Calculated properties

Q: What does r2SCAN+rVV10 give for AlNaFr2As2 (Ibam)?
A: The ΔE_hull is 0.0 meV per atom, the density is 5.65 g/cm^3 and the DFT+SOC formation energy is -0.714 eV/atom.

Task: estimate the r2SCAN meta-GGA result for TmCoC2 (Amm2).
Answer: bulk modulus B0 189 GPa

Experiment gives Ga2O3 (C2/m) a Young's modulus of 209.3 GPa (single crystal, resonant ultrasound spectroscopy) and a Poisson's ratio of 0.31 (single crystal, resonant ultrasound spectroscopy). Experiment gives Ga2O3 (hexagonal) a density of 6440 kg/m³. Experiment gives Ga2O3 (β, C2/m) a shear modulus of 88 GPa (single crystal) and a bulk modulus of 185 GPa (single crystal).
Task: estimate the r2SCAN meta-GGA result for Ga2O3 (R-3).
Answer: elastic shear modulus 93.7 GPa, Young's modulus 242 GPa, transverse contraction ratio 0.29, density 6.17 g/cm^3, bulk modulus under hydrostatic loading 185 GPa and elastic anisotropy (universal index) 0.64

Task: estimate the r2SCAN meta-GGA result for AuAg2 (C2/m).
Answer: nearest-neighbour Ag–Ag distance 2.88 Å and nearest-neighbour Au–Au distance 2.88 Å

Task: estimate the r2SCAN meta-GGA result for Ti3Rh2In3 (P-62m).
Answer: ε″ (interband, 0.5 eV) 68, ε″ (interband, 0.75 eV) 56, ε″ (interband, 1 eV) 53, ε″ (interband, 1.25 eV) 44, ε″ (interband, 1.5 eV) 34 and ε″ (interband, 2 eV) 20

Task: estimate the r2SCAN shifted to the HSE06 gap result for RhInSr2O5 (Cmc21).
Answer: a-axis refractive index at 589 nm 2.36, refractive index for 589 nm light polarised parallel to the b-axis 2.25 and nc(589 nm) 2.13

Q: What does r2SCAN meta-GGA give for TiSr4N4 (P-1)?
A: The C45 is -6.6 GPa, the C46 is 3.1 GPa and the C56 is 1.0 GPa.

Task: estimate the r2SCAN meta-GGA result for NaPdPb (Fmmm).
Answer: calculated bandgap energy 0.00 eV

Task: estimate the r2SCAN meta-GGA result for Ir6RhTi5 (Immm).
Answer: electronic density of states N(EF) with SO coupling 0.47 per eV per atom and cohesive energy including spin-orbit coupling 6.46 eV/atom

Task: estimate the r2SCAN + SOC result for MoZnMg2O6 (R3).
Answer: spin-splitting energy ΔE (VB) 7 meV, conduction band spin-splitting energy 0.00 meV and spin-splitting parameter α of the conduction band 0.08 eV Å

Task: estimate the r2SCAN+rVV10 result for K3MoO(SH)S3 (Pmn21).
Answer: ΔE_hull 0.0 meV per atom, atomisation energy per atom 3.91 eV/atom and density 2.47 g/cm^3

Task: estimate the r2SCAN meta-GGA result for Ni4La3Ge2 (C2/m).
Answer: CIELAB lightness 79, CIELAB a* 2, CIE b* 7 and CIELAB chroma C* 7

Task: estimate the r2SCAN+rVV10 result for C7H5Cl2O2Re (P21/m).
Answer: calculated direct gap Eg^dir 2.24 eV and bandgap calculated with spin–orbit coupling (SOC) 2.02 eV

Q: What does r2SCAN + SOC give for C16H14N4O4 (P-1)?
A: The spin-splitting energy ΔE (VB) is 0.00 meV, the coefficient α of the SOC-induced valence-band spin splitting is 0.00 eV Å, the conduction band spin-splitting energy is 0.00 meV and the spin-splitting parameter α of the conduction band is 0.00 eV Å.

Task: estimate the r2SCAN meta-GGA result for Pt4PdLa2Ge3 (P-4m2).
Answer: free-carrier plasma frequency 4.17 eV, rms band velocity at the Fermi level 4.79 ×10⁵ m/s, product of resistivity and mean free path 14.6 ×10⁻¹⁶ Ω m², smallest principal plasma frequency 2.63 eV, maximum plasma frequency 4.76 eV and product of resistivity and electron mean free path along the most favourable axis 11.2 ×10⁻¹⁶ Ω m²

Q: What does r2SCAN meta-GGA give for Rh5Nb2Zr (Pbam)?
A: The free-carrier plasma frequency is 3.04 eV, the rms band velocity at the Fermi level is 2.79 ×10⁵ m/s, the product of resistivity and mean free path is 16.3 ×10⁻¹⁶ Ω m², the smallest principal plasma frequency is 2.65 eV, the maximum plasma frequency is 3.30 eV and the product of resistivity and electron mean free path along the most favourable axis is 13.3 ×10⁻¹⁶ Ω m².